According to HSE, Ba3SrTa2O9 [P-3m1] (+1.2% (10-10) biaxial strain) has a c-axis length of 7.717 Å, a volumetric mass density of 7.043 g/cm3, an average nearest-neighbor distance of 2.168 Å, a minimum distance from Sr to its nearest neighbors of 2.402 Å, a longest Sr bond length in the first coordination shell of 2.424 Å and a strain along the (10-10) plane normal of -0.763 %. When unstrained Ba3SrTa2O9 (P-3m1) is measured, a = 5.95, c = 7.47 Å (powder).
At the GGA-PBEsol level, infinite-layer LaNiO2 (-2% (100) biaxial strain) shows a c-axis length of 3.288 Å, a volumetric mass density of 7.738 g/cm3, an average nearest-neighbor distance of 2.072 Å, a minimum distance from O to its nearest neighbors of 1.902 Å, a longest O bond length in the first coordination shell of 1.969 Å and a strain along the (100) plane normal of 1.445 %. In the lab, unstrained LaNiO2 (infinite-layer tetragonal, P4/mmm) shows a = 3.958, c = 3.363 Å (300 K, powder XRD).